Calculated properties

Calculations on Ge3PbC6 in R3m with GFN1-xTB (tight binding) yield a volume of 12.0 Å³ per atom.
Calculations on ScAgCuAl in F-43m with HSE06 hybrid DFT yield a volume of 16.5 Å³ per atom.
With r2SCAN meta-GGA, we obtain for B-ditantalum pentoxide (+2.25% uniaxial strain along [100]) a volume of 12.1 Å³ per atom. Experimentally, unstrained Ta2O5 (Pmmm) has a volume of 12.73 Å³/atom (diffraction).
Calculations on C2H9N4O4Bi in Cc with rVV10 yield a volume of 9.6 Å³ per atom.
With BEEF-vdW, we obtain for Ga5P3Se3 in Pmm2 a volume of 23.4 Å³ per atom.
Calculations on krypton (Kr) in Fm-3m with SCAN+rVV10 yield a volume of 42.5 Å³ per atom.
With DFT (PBEsol), we obtain for Zr3Ni4Ge4 (zirconium nickel germanide) in Immm (+1.2% biaxial strain in the (001) plane) a volume of 15.0 Å³ per atom.
With rVV10, we obtain for Pd2MnGa in Fm-3m a volume of 15.2 Å³ per atom.